With r²SCAN, we obtain for tetragonal YCuSi (space group I41md) a magnetic moment per atom of 0.00 μB/atom.
With r2SCAN, quasi-harmonic to first order, we obtain for hexagonal MoP (space group P-6m2) a mean linear thermal expansion coefficient at 300 K from r2SCAN of 5.6 10⁻⁶/K, a mean linear CTE (300–1000 K, r2SCAN) of 6.4 10⁻⁶/K, a r2SCAN Grüneisen parameter γ at 300 K of 1.51 and a r2SCAN thermal pressure coefficient at 300 K of 3.71 MPa/K.
Calculations on monoclinic KLaGeSe4 (space group P21) with r2SCAN+rVV10 yield an E_form of -1.38 eV per atom.
Calculations on yuanjiangite (AuSn) with phonons alone in PBEsol, at 300 K yield an electron mean free path at 300 K of 10.5 nm.
Calculations on rhombohedral Ba3Ge2O4Te3 (space group R3m) with r²SCAN yield a theoretical Kane energy at the minimum direct band gap of 0.29 eV.
With r2SCAN, of the electrons alone, we obtain for LaCuTeSe (space group P21/m) a refractive index (RI) of 3.173 and a birefringence of 0.289.
With a thermal average over PBEsol's bands (fitted to HSE06's, with spin-orbit coupling), we obtain for hexagonal NaTaSe2 (space group P63/mmc) (carriers: electrons) an electron conductivity mass m*c from the HSE06 band structure of 0.507 m0.
With derived from a calculation of effective masses (r2SCAN on PBE0's structure, without spin-orbit coupling), we obtain for ferroelectric LiNbO3 (space group R3c) an n-type Nv*K* of 12.4.
Calculations on trigonal Tl4V2O7 (space group P-3m1) with G0W0 with spin-orbit coupling yield a theoretical band-gap energy of 3.89 eV.
Calculations on orthorhombic YAlGe (space group Cmcm) with r²SCAN yield a smallest principal value of the plasma frequency tensor of 3.38 eV, an intraband plasma frequency maximised over crystal directions of 4.76 eV, an RMS Fermi velocity vF,rms of 7.05 10⁵ m/s, a ρλ product of 21.1 10⁻¹⁶ Ω m², a resistivity times electron mean free path along the axis where the product is smallest of 15.3 10⁻¹⁶ Ω m² and a ρ0λ along the worst transport axis of 30.0 10⁻¹⁶ Ω m².
With r²SCAN, we obtain for triclinic Li3FeMoO5 (space group P-1) a crystal density of 4.66 g/cc, an energy relative to the most stable decomposition products of 31 meV/atom and a cohesive energy per atom of 4.99 eV per atom.
Calculations on trigonal ZnSb2O6 (space group P-31m) with HSE yield a theoretical min. direct gap of 3.75 eV, a crystal density of 6.39 g/cc and an energy relative to the most stable decomposition products of 68 meV/atom. Measurements on ZnSb2O6 (P42/mnm) find a band gap of 3.31 eV (single crystal, 295 K, UV-vis absorption edge). Measurements on ZnSb2O6 (ordoñezite, P42/mnm) find a density of 6.635 g/cm³.